Simulation summary

Compound  Symmetry  System  Method  Remark  Result  experimental value
Mg7Ti  Fm-3m  -  EAM (force field)  -  shear modulus (Hill average) 20.53 GPa; Young's modulus (Hill average) 53.81 GPa; elastic constant C11 61.16 GPa; elastic constant C12 40.47 GPa; elastic constant C44 32.39 GPa; Poisson's ratio (Hill average) 0.311  -
CsCl  Pm-3m  -  MS2  without LO-TO splitting  highest zone-center phonon frequency 93 cm-1  CsCl (Pm-3m): highest zone-centre phonon 101 cm⁻¹ (film, far-infrared transmission)
Mg2LaTaO6  C2/m  -  PBEsol  -  density 5.776 g/cm³; mean distance to the nearest neighbour 2.008 Å; lattice constant a 10.86 Å; lattice constant b 5.336 Å; lattice constant c 5.194 Å; β of the conventional cell 117.5 °  -
D022 NbPd3  I4/mmm  biaxially strained by +1.6% in the (100) plane, cell otherwise fixed  r²SCAN  -  density of states within about 0.2 eV of the Fermi level 0.469 states/eV per atom; mean Fermi velocity 4.644 10⁵ m/s; energy relative to the unstrained cell 10.68 meV/atom; mean in-plane stress, positive in tension 6.836 GPa  -
W6Mo  Fmmm  -  EAM (force field)  -  lowest optical phonon at the zone centre (negative if imaginary) 56.77 cm⁻¹  -
Ni2GaPO6  Cmcm  -  PBE+U  -  largest spin moment on one atom 1.810 μB  -
Ba2SbI  P4/mmm  biaxially strained by +2.4% in the (001) plane  PBE  -  volume 47.2 Å³/atom  -
MgSiN2  R3m  biaxially strained by -1.5% in the (0001) plane  PBE  -  energy relative to the unstrained cell 6.235 meV/atom; mean in-plane stress, positive in tension -6.036 GPa  -
GdN  Fm-3m  -  PBEsol  without LO-TO splitting  highest zone-center phonon frequency 157 cm-1  -
ordered CuGa0.5Al0.5Se2  I-4  -  HSEsol  -  theoretical smallest direct gap 1.678 eV  -
Mn2AlB2 MAB phase  -  +2.4% strain along the [100] axis, no transverse cell relaxation  PBE  -  net magnetic moment 0.16 μB/atom  -
ordered Sn0.25Ge0.25Si0.5O2  Pm  biaxially strained by -0.75% in the (001) plane  r2SCAN+D3(BJ)-ATM  -  volume 9.1 Å³/atom  -
TaNiGe2Si2  C2  under 5 GPa pressure  PET-OMat-S (machine-learned potential)  -  volume 14.4 Å³/atom  -
L12 MnPt3  -  under 6 GPa pressure  PBE  -  lowest optical phonon at the zone centre (negative if imaginary) 123.2 cm⁻¹  -
Cd3ZnS4  Pm  -  PBEsol  -  theoretical band gap 1.12 eV  -
ordered In0.4Ga0.6N  R3m  -  GFN1-xTB (tight binding)  -  volume 14.5 Å³/atom  -
SnS2  -  atomically thin sheet, +1.5% in-plane biaxial strain  PBEsol+D3(BJ)  without LO-TO splitting  highest zone-center phonon frequency 355 cm-1  -
Ni3Hg2Ga  P4/mmm  -  r²SCAN  doubtful: it includes the strain energy of another functional's geometry  formation energy 0.02 eV/atom  -
ordered CdS0.5Se0.5  P4/mmm  -  HSEsol  -  theoretical band gap 0.32 eV  -
V4C  Pm-3m  -  MACE-MPA-0 (machine-learned potential)  -  formation energy -0.13 eV/atom  -
Ni2PdSn  Fm-3m  -  PBE  -  formation energy -0.21 eV/atom  -
NiTiO3  R3c  -  mBJ  -  net magnetic moment 0.00 μB/atom  NiTiO3 (R-3): saturation moment per atom 0.446 μB (in a saturating field, 1.5 K, pulsed-field magnetisation)
HfSnSeS3  -  sheet, +1% uniaxial strain along a shortest lattice vector  PBEsol  -  energy relative to the unstrained cell 0.809 meV/atom; uniaxial stress, positive in tension 0.646 N/m  -
HfRu3AlN3  P-6m2  -  PBEsol  -  formation energy -0.27 eV/atom  -
CuCl  Fm-3m  -  GFN1-xTB (tight binding)  -  shear modulus (Hill average) 25.37 GPa; Young's modulus (Hill average) 69.22 GPa; energy relative to the wurtzite structure 45.43 meV/atom; Poisson's ratio (Hill average) 0.364; longitudinal speed of sound in a polycrystal 4.920 km/s  CuCl (F-43m): Young's modulus 24.8 GPa; CuCl (zincblende, F-43m): shear modulus 8.78 GPa (Hill average from single-crystal stiffnesses, ultrasonic pulse), Poisson's ratio 0.396 (Hill average from single-crystal stiffnesses, ultrasonic pulse), longitudinal speed of sound 3.512 km/s (Hill average from single-crystal stiffnesses, ultrasonic pulse)
ZrH2  I41/amd  -  MACE-MPA-0 (machine-learned potential)  doubtful: it relaxed to a cell whose proportions differ from the given one's by over 8%  formation energy -0.20 eV/atom  ZrH2 (I4/mmm): formation enthalpy -166 kJ/mol (at 298 K, by solution calorimetry)
Pt3IrAl4  R3  -  PET-OMat-S (machine-learned potential)  -  volume 14.7 Å³/atom  -
SbFeO3  R3m  -  PET-OMat-S (machine-learned potential)  -  elastic constant C44 11.82 GPa; highest zone-centre vibration of the computed cell 680.7 cm⁻¹; Poisson's ratio (Hill average) 0.366; longitudinal speed of sound in a polycrystal 4.397 km/s; transverse speed of sound in a polycrystal 2.021 km/s; elastic Debye temperature 282.8 K  -
SrGe2Si2  P-3m1  -  MACE-MPA-0 (machine-learned potential)  -  shear modulus (Hill average) 14.11 GPa; Young's modulus (Hill average) 38.40 GPa; elastic constant C11 60.01 GPa; elastic constant C12 50.11 GPa; elastic constant C13 30.32 GPa; elastic constant C33 72.55 GPa  -
Mg6SSe4Te  P3m1  -  LDA  doubtful: it includes the strain energy of another functional's geometry  formation energy -1.19 eV/atom  -
WCoSi  Amm2  +0.8% [010] uniaxial strain  PBE  -  lattice constant a 7.544 Å; lattice constant b 4.883 Å; lattice constant c 8.087 Å; density 12.08 g/cm³; mean distance to the nearest neighbour 2.422 Å; shortest distance from Co to its first shell of neighbours 2.258 Å  -
Co4Al3Si  R3  +1.6% biaxial strain in the (0001) plane, other dimensions held  r²SCAN  -  net magnetic moment 0.36 μB/atom  -